Crystal, Space group, Case, Method, Remark, Result, lab value
dolomite CaMgC2O6, -, -, vdW-DF-cx, -, isotropic shear modulus 45.8 GPa; isotropic Young's modulus 118 GPa; isotropic Poisson's ratio 0.288; elastic constant C11 200 GPa; elastic constant C12 66.7 GPa; elastic constant C13 57.9 GPa, "shear modulus 45.7 GPa (295 K, Voigt-Reuss-Hill average of measured elastic constants), Young's modulus 116.6 GPa (dolomite), Poisson's ratio 0.292 (trigonal, 298 K, Hill average of single-crystal stiffnesses, ultrasonic pulse), C11 205 GPa (dolomite), C12 71 GPa (dolomite), C13 57.4 GPa (dolomite, 298 K)"
Li2CdGeS4, Pmn21, -, revPBE+D3, -, energy of formation -0.91 eV/atom, -
Ba6SbB3S12, "P21/c, #14", -, AM05, -, theoretical band gap 2.45 eV, -
cubic SnBaO3, "Pm-3m, #221", -, rVV10, -, longitudinal speed of sound 6.10 km/s; transverse speed of sound 3.61 km/s; Debye temperature 486 K, "longitudinal speed of sound 6.373 km/s (polycrystal, 95% dense, ultrasonic pulse-echo), transverse speed of sound 3333 m/s, or 3.333 km/s (cubic perovskite), Debye temperature 522 K (ceramic, from elastic constants, 95% dense, ultrasonic pulse-echo)"
Co3YB2, "P6/mmm, #191", -, r²SCAN+rVV10, in its own antiferromagnetic order, net moment 0.00 μB/atom, -
AlN, -, -, PBE+D3, -, highest phonon at Γ with LO-TO splitting 903 cm⁻¹, "zone-centre LO phonon 890 cm⁻¹ (hexagonal, single crystal, A1, infrared spectroscopy)"
SnIrMn, "F-43m, #216", -, "r²SCAN+rVV10, corrected for spin-orbit coupling", -, energy of formation -0.30 eV/atom, -
ErCl3, "C2/m, #12", -, r²SCAN+D4, -, lattice constant a 6.784 Å; lattice constant b 11.712 Å; lattice constant c 6.422 Å; cell angle β 110.33 degrees, -
Cr2GeC MAX phase, -, -, vdW-DF-cx, in its own antiferromagnetic order, net moment 0.00 μB/atom, -
C16 Al2Cu, -, -, r²SCAN+D3, -, volume 14.1 Å³/atom, volume 14.96 Å³/atom (diffraction)
diamond cubic Sn, -, -, OFR2, -, volume 34.7 Å³/atom, volume 34.19 Å³/atom (diffraction)
YbKSiS4, "P21, #4", -, vdW-DF2, -, lattice constant a 6.629 Å; lattice constant b 6.780 Å; lattice constant c 8.583 Å; cell angle β 107.36 degrees, "a = 6.316, b = 6.557, c = 8.571 Å (single crystal, 298 K, single-crystal X-ray diffraction, on the paper's own axes)"
orthorhombic ZnSiN2, Pna21, -, SCAN, -, energy of formation -0.96 eV/atom, -
TbB4, "P4/mbm, #127", -, r²SCAN0, -, energy of formation -0.68 eV/atom, -
Ga2Ru, "Fddd, #70", -, "PET-OMATPES (a learned potential that was trained on r²SCAN), at its own relaxed structure and not DFT's", -, energy of formation -0.44 eV/atom, "formation enthalpy -123 kJ/mol (powder, high-temperature direct synthesis calorimetry)"
InSb, -, -, HSE06, -, static permittivity 16.6, static permittivity 17 (298 K)
berndtite (SnS2), "P-3m1, #164", based on the r²SCAN-rVV10 crystal structure, "r²SCAN+rVV10 with independent particles and r²SCAN+rVV10's gap, at 589 nm", -, refractive index 3.09; birefringence 0.0395, "refractive index 2.85 (at 589 nm, middle principal value), size of the birefringence 0.69 (CdI2 type, single crystal, at 690 nm)"
TlBiTe2, R-3m, -, OFR2, -, volume 34.2 Å³/atom, -
Mn2BiO5, "Pbam, #55", -, vdW-DF3-opt2, in its own antiferromagnetic order, net moment 0.00 μB/atom, -
BiTeCl, "P63mc, #186", -, rev-vdW-DF2, -, energy of formation -0.65 eV/atom, "formation enthalpy -165 kJ/mol, or -0.571 eV per atom (give or take 0.023, at 298 K, from vapour pressures)"
Ga3Ce3Ge2O10S3, "P-62c, #190", -, PBEsol, -, energy of formation -2.11 eV/atom, -
rutile MnF2, "P42/mnm, #136", -, revPBE+D3, D3 may have made this false, volume 13.4 Å³/atom, volume 13.10 Å³/atom (diffraction)
InSmBa2Te5, "Cmc21, #36", based on the r²SCAN-rVV10 crystal structure, an optimally tuned hybrid, 4f levels left out, theoretical band gap 1.76 eV, -
ZnGdCsTe3, "Cmcm, #63", -, LDA, -, spin moment of Gd 6.87 μB, -